First-principles data

| Formula | Symmetry | Theory | Result | measured |
|---|---|---|---|---|
| CaIn2Te4 | No. 166 | hybrid DFT (HSE06) | calculated lowest direct bandgap 0.50 eV | - |
| NeAs2 | No. 194 | hybrid DFT (HSE06) | calculated lowest direct bandgap 2.76 eV | - |
| Ca(OH)2 | No. 14 | hybrid DFT (HSE06) | calculated lowest direct bandgap 6.39 eV | - |
| KMgBO3 | No. 198 | hybrid DFT (HSE06) | calculated lowest direct bandgap 6.37 eV | - |
| Cs2TiO2F2 | No. 8 | hybrid DFT (HSE06) | calculated lowest direct bandgap 5.14 eV | - |
| Ba4(O2)Br6 | No. 186 | r2SCAN+rVV10 | calculated lowest direct bandgap 4.57 eV | - |
| α-NaVO3 | No. 15 | r2SCAN+rVV10 | calculated lowest direct bandgap 3.63 eV | band gap = 3.1 eV (powder, 295 K, diffuse reflectance) |
| NaAlF4 | No. 14 | hybrid DFT (HSE06) | calculated lowest direct bandgap 9.40 eV | - |
| AuAlGeSe4 | No. 7 | hybrid DFT (HSE06) | calculated lowest direct bandgap 2.18 eV; calculated fundamental gap including spin–orbit effects 2.12 eV | - |
| Ga2Se5 | P21 | hybrid DFT (HSE06) | calculated lowest direct bandgap 2.10 eV | - |
| LuSb2O4Cl | R-3m | hybrid DFT (HSE06) | calculated lowest direct bandgap 3.33 eV | - |
| K2MgPdF6 | C2/m | hybrid DFT (HSE06) | calculated lowest direct bandgap 4.17 eV | - |